First-principles data

MACE-MPA-0 (machine-learned potential) gives BaAgAu2Zn (space group I-4m2) (remark: without LO-TO splitting) a highest optical phonon frequency at Γ of 117 cm⁻¹.
DFT-r2SCAN predicts that Ga2Al4P3As3 (space group P3m1) (remark: without LO-TO splitting) has a highest optical phonon frequency at Γ of 462 cm⁻¹.
HSE06+D3(BJ) gives vanadium disulfide (space group R3m) (under uniaxial strain of -3.6% in the [1-100] direction, other dimensions fixed) (remark: without LO-TO splitting) a highest optical phonon frequency at Γ of 497 cm⁻¹. Measurements on unstrained VS2 (P-3m1) find a highest zone-centre phonon of 390 cm⁻¹ (powder, 5 K, far-infrared absorption in a CsI pellet).
DFT-PBEsol predicts that CaSiTeO6 (space group P-6c2) (+1.5% uniaxial strain along [0001]) (remark: without LO-TO splitting) has a highest optical phonon frequency at Γ of 799 cm⁻¹.